Computed values

formula & symmetry & theory & volume [Å³/atom] & measured \\
\hline
Cd1 Ge2 Na2 Se6 & Cc & r²SCAN+rVV10 & 27 & volume = 27.11 Å³/atom (296 K, diffraction) \\